Calculated properties

Compound & Symmetry & Method & Average volume per atom [Å³ per atom] & lab value \\
\hline
Nb$_{3}$V$_{7}$O$_{20}$ & No. 1 & r²SCAN & 10 & - \\
Tm$_{5}$SiS$_{5}$ & No. 12 & r²SCAN & 23 & - \\
W$_{2}$Ru$_{5}$GeB$_{2}$ & No. 127 & r²SCAN & 12 & - \\
Na$_{2}$W$_{3}$S$_{4}$ & No. 148 & r²SCAN & 19 & - \\
Na$_{2}$Sr$_{5}$Ca$_{4}$Sn$_{3}$O$_{4}$ & No. 65 & r2SCAN+rVV10 & 24 & - \\
Sn$_{9}$O$_{14}$ & No. 13 & r2SCAN+rVV10 & 14 & - \\
Sc$_{7}$In$_{2}$B$_{10}$Bi & No. 156 & r²SCAN & 14 & - \\
ZnZr$_{4}$Sn$_{3}$Te$_{4}$ & No. 111 & r²SCAN & 24 & - \\
Pt7IrO15F & P32 & B3LYP & 10 & - \\
KTl$_{3}$Zn$_{2}$B$_{4}$O$_{10}$ & No. 2 & r²SCAN & 15 & - \\
VMnCo$_{3}$Si & No. 160 & r²SCAN & 12 & - \\
LaNiAsO & P4/nmm & r²SCAN & 17 & - \\
LaRuGe & No. 129 & r²SCAN & 22 & - \\
Na3Mg2NbO6 & P6322 & r²SCAN & 11 & - \\
CuGa$_{14}$TaN$_{16}$ & No. 25 & r2SCANh & 11 & - \\
La5BiS9 & Cmc21 & r2SCAN+rVV10 & 26 & - \\
lead oxymolybdate (Pb$_{2}$MoO$_{5}$) & No. 9 & HSE06+D3 & 15 & Pb2MoO5 (C2/m): volume 17.19 Å³/atom (293 K, diffraction) \\
Li$_{4}$MgGa$_{2}$SnO$_{8}$ & No. 96 & r²SCAN & 9 & - \\
LaCo$_{7}$Hg$_{2}$ & No. 160 & r²SCAN & 15 & - \\
PaPt & No. 63 & r²SCAN & 22 & - \\
Ta$_{3}$Be$_{2}$Si & No. 62 & r²SCAN & 14 & - \\
Mn$_{2}$FeGaAl$_{2}$ & No. 123 & r²SCAN & 14 & - \\
YB$_{3}$C$_{3}$ & No. 223 & HSE & 8 & - \\
Sr$_{2}$Ca$_{3}$V$_{3}$O$_{13}$ & No. 176 & r2SCAN+U & 14 & - \\